Calculated properties

PET-MAD-S 1.6+D3(BJ) (machine-learned potential) run on Na3LiS4 (P-3m1, no. 164), under biaxial strain of +1.2% in the (0001) plane finished: cell volume per atom = 20.3 A^3/atom
r²SCAN+rVV10 run on MoAsBr (R3m, no. 160), P = 0.5 GPa finished: min. optical phonon freq. at Γ (imag. as negative) = 145.8 1/cm
DFT-PBEsol run on hexagonal diamond Si (P63/mmc), -0.5% uniaxial strain along [1-100] finished: strain energy per atom = 0.270 meV/atom, stress along the uniaxial loading direction (positive for tension) = -0.835 GPa
DFT-PBEsol run on Sr3Ir2S7 (C2/m, no. 12) finished: calculated band gap = 0.00 eV
MACE-MPA-0+D3(BJ) (machine-learned potential) run on NaNO2 (Imm2), +1.6% uniaxial strain along [001] finished: cell volume per atom = 13.5 A^3/atom [experiment: unstrained NaNO2 (Imm2): volume = 13.00 Å³/atom (30 K, diffraction)]
DFT-PBEsol run on rock-salt TiC (Fm-3m), +3% biaxial strain in the (111) plane, other dimensions held finished: min. optical phonon freq. at Γ (imag. as negative) = 460.7 1/cm
SevenNet-l3i5 (machine-learned potential) run on Pd3Ni3Si2 (Pmmm, no. 47) finished: min. optical phonon freq. at Γ (imag. as negative) = 48.61 1/cm
PET-OMAD-S+D3(BJ) (machine-learned potential) run on GaAlN2 (P-4m2, no. 115) finished: stiffness matrix element C44 = 153.4 GPa
DFT-r2SCAN run on hexagonal close-packed zirconium, under biaxial strain of +3% in the (10-10) plane finished: D(E) averaged from about 0.2 eV below to about 0.2 eV above E_F = 0.945 states/eV per atom, average in-plane stress (tensile positive) = 5.064 GPa
DFT-r2SCAN run on Mn2Fe4HgGe (R-3m, no. 166) (remark: not the ground state; doubtful: it includes the strain energy of another functional's geometry) finished: heat of formation = 0.32 eV atom⁻¹
DFT-PBE run on HfPtSe4, ultrathin sheet finished: conduction band minimum below the vacuum level = 4.94 eV
DFT-PBE run on Ni6SbTe2 (I4mm, no. 107) finished: cell volume per atom = 15.5 A^3/atom
DFT-PBE run on LaFePtGe2 (I-4m2, no. 119), biaxially strained by +3% in the (001) plane, cell otherwise fixed finished: calculated band gap = 0.00 eV
rev-vdW-DF2 run on MnPTe3 (C2/m, no. 12) finished: crystal density = 5.802 g cm⁻³, mean NN distance = 2.551 Å, unit-cell parameter a = 6.788 Å, lattice parameter b = 11.70 Å, unit-cell edge length c = 7.125 Å, angle β between the conventional lattice vectors a and c = 108.4 deg
DFT-r2SCAN run on Cd2SSe, ultrathin sheet finished: directionally averaged hole effective mass (harmonic mean) = 0.265 mₑ
DFT-r2SCAN run on Hf3Ni2Si3 (Cmcm, no. 63), biaxially strained by -3% in the (001) plane, cell otherwise fixed finished: D(E) averaged from about 0.4 eV below to about 0.4 eV above E_F = 0.446 states/eV per atom
DFT-PBEsol run on Hf2CN (C2/m, no. 12), ε_[100] = -2%, uniaxial finished: maximum distance from C to its first-shell neighbors = 2.297 Å, avg. transverse strain ε_T = 0.478 %
DFT-HSE06 run on Hf3SnS8 (P-4m2, no. 115) finished: calculated band gap = 0.21 eV
DFT (LDA) run on K3NbO8 (I-42m, no. 121) finished: calculated band gap = 2.74 eV
PET-OMAD-S+D3(BJ) (machine-learned potential) run on HfZrSn2S8 (P3m1, no. 156) finished: heat of formation = -1.15 eV atom⁻¹
r²SCAN+rVV10 run on CaHgGeSb2 (P-6m2) finished: D(E) averaged from about 0.2 eV below to about 0.2 eV above E_F = 0.554 states/eV per atom
DFT-PBEsol run on rock-salt germanium selenide finished: cell volume per atom = 21.4 A^3/atom [experiment: GeSe (Pnma): volume = 22.91 Å³/atom (diffraction)]
Stillinger-Weber (force field) run on Cd3Hg2Se5 (I-4m2), -3.6% biaxial strain in the (110) plane finished: cell volume per atom = 26.8 A^3/atom
PBE+D3 run on stage-1 rubidium graphite (remark: doubtful) finished: D(E) averaged from about 0.4 eV below to about 0.4 eV above E_F = 0.183 states/eV per atom